TaC (tantalum carbide) in P6$_3$mc, no. 186, neutral Ta vacancy (site 2 of 2), supercell size: 32 atoms, chemical potential limit: Ta-rich / PET-MAD-S 1.6 (machine-learned potential) / defect formation energy: 3.92 eV
orthorhombic PtSi, (100) facet, t$_{film}$ = 8.4 Å / DFT (PBEsol) / average distance from each atom to its closest neighbor: 2.386 Å / film thickness t from the outermost nuclear positions: 7.317 Å / minimum distance between any two atoms: 2.347 Å
CsNbO$_3$ (cesium niobium oxide) in Pm$\bar{3}$m, no. 221 / DFT (r2SCAN) / cell volume per atom: 14.0 Å³ per atom [measured: CsNbO3 (P21/c): volume 18.67 Å³/atom (diffraction)]
InScO$_3$ (indium scandium oxide) in R3c, no. 161, (11$\bar{2}$0) facet, t$_{film}$ = 5.5 Å / DFT-LDA / CBM depth below vacuum: 4.89 eV
AlGa$_5$Te$_3$Se$_3$, two-dimensional (2D) nanosheet / DFT (PBE) / average distance from each atom to its closest neighbor: 2.536 Å / thickness between the outermost atoms: 4.924 Å / lattice parameter along the a axis: 6.890 Å / avg. distance from Al to its 4 NNs: 2.605 Å / avg. distance from Ga to its 4 NNs: 2.567 Å
H$_4$MgCdO$_4$ in C2/m, no. 12, two-dimensional (2D) nanosheet, layer count 1 / r²SCAN+D4 / computed band gap: 3.21 eV
TiPtGe$_2$ (titanium platinum germanide) in Pmn2$_1$, no. 31, (100) facet, t$_{film}$ = 5.5 Å / DFT (PBEsol) / γ$_{surf}$: 1.61 J m-2
Rb4PdPtCl8 in I4/mmm / PET-MAD-S 1.6 (machine-learned potential) / Voigt–Reuss–Hill shear modulus: 6.30 GPa / polycrystalline Young's modulus (Hill): 16.22 GPa / highest Γ-point phonon frequency of the simulation cell: 305.2 cm-1 / ΔH$_{mix}$ relative to Rb$_2$PtCl$_4$ (P4/mmm) and Rb$_2$PdCl$_4$ (P4/mmm): -1.031 meV per atom / isotropic Poisson ratio (VRH): 0.288
intermetallic Ta$_2$WCo$_9$ in R3m, no. 160 / DFT (PBEsol) / cell volume per atom: 11.4 Å³ per atom
Cr$_3$Se$_4$ (chromium selenide) in C2/m, no. 12, (001) facet, t$_{film}$ = 16.8 Å / DFT (r2SCAN) / total magnetic moment per atom: 1.43 μB per atom
Ge$_2$SiN$_4$ in Pm, no. 6, neutral Ge vacancy (site 4 of 4), supercell size: 28 atoms / DFT (PBEsol) / highest spin moment of any atom: 0.712 μB
intermetallic ThRhGa in P$\bar{6}$2m, no. 189 / DFT (r2SCAN) / lattice parameter along the a axis: 7.182 Å / c lattice constant: 4.093 Å / calculated density: 11.03 g/cc / average distance from each atom to its closest neighbor: 2.794 Å / minimum distance between any two atoms: 2.644 Å [measured: a = 7.214, c = 4.044 Å (Fe2P type)]
C7Si in P3m1, (11-20) surface, 5.3 Å film / PET-OMAD-S (machine-learned potential) / γ$_{surf}$: 0.87 J m-2
Cr$_2$Te$_3$ (chromium telluride) in R$\bar{3}$, no. 148, (11$\bar{2}$0) facet, t$_{film}$ = 10.2 Å / DFT (PBEsol) / γ$_{surf}$: 0.69 J m-2
1T-HfS$_2$, two-dimensional (2D) nanosheet, 4L / hybrid DFT (HSE06) / computed E$_g$^dir: 2.760 eV
TiGe$_2$ (titanium germanide) in Immm, no. 71, (010) facet, t$_{film}$ = 3.5 Å / DFT (PBEsol) / γ$_{surf}$: 1.27 J m-2